Calculated properties

[revPBE] Co2FeGa in Fm-3m: unit cell dimension a = 5.757 angstrom; vs measured: a = 5.741 Å (polycrystal, 295 K, powder X-ray diffraction)
[vdW-DF3-opt2] nickel hexathiohypodiphosphate (NiPS3) in C2/m: unit cell dimension a = 5.781 angstrom, unit-cell edge length b = 10.017 angstrom, unit-cell parameter c = 6.477 angstrom, angle between the a and c axes = 106.80 degrees; vs measured: a = 5.808, b = 10.095, c = 6.63 Å (powder X-ray diffraction, on the paper's own axes)